Crystal; Space group; Case; experiment; Functional; Result
ZrTa3Si4; Pmm2; -; -; PET-OMAD-S (machine-learned potential); lowest optical phonon at the zone centre (negative if imaginary) 22.03 cm⁻¹
monoclinic PtTaTe4; P2/m, no. 10; -; -; PBE+D3(BJ); "density 9.439 g/cm³; mean distance to the nearest neighbour 2.736 Å; lattice constant a 5.818 Å; lattice constant b 3.848 Å; lattice constant c 6.967 Å; β of the conventional cell 91.07 °"
wurtzite boron monophosphide; P6_3mc, no. 186; under uniaxial strain of +3% in the [11-20] direction; -; DFT-PBE; lowest optical phonon at the zone centre (negative if imaginary) 212.3 cm⁻¹
monoclinic Ge2Si4W3; Cm, no. 8; biaxial ε_∥ = +1.5%, (001) plane; -; DFT-r2SCAN; "density of states within about 0.2 eV of the Fermi level 0.111 states/eV per atom; energy relative to the unstrained cell 9.520 meV/atom; mean in-plane stress, positive in tension 7.179 GPa"
w-aluminium nitride; -; under uniaxial strain of +2% in the [0001] direction; -; MEAM (force field); lowest optical phonon at the zone centre (negative if imaginary) 179.0 cm⁻¹
orthorhombic GeHfO4; Cmmm, no. 65; -; GeHfO4 (I41/a): volume 10.34 Å³/atom (diffraction); SevenNet-l3i5 (machine-learned potential); volume 11.2 Å³/atom
trigonal CMoTi; P3m1, no. 156; -; -; DFT-PBEsol; "lattice constant a 2.987 Å; lattice constant c 4.777 Å; density 7.008 g/cm³; mean distance to the nearest neighbour 2.101 Å"
Sc3AlN4; Pm-3m; -; -; SevenNet-l3i5 (machine-learned potential); bulk modulus 204 GPa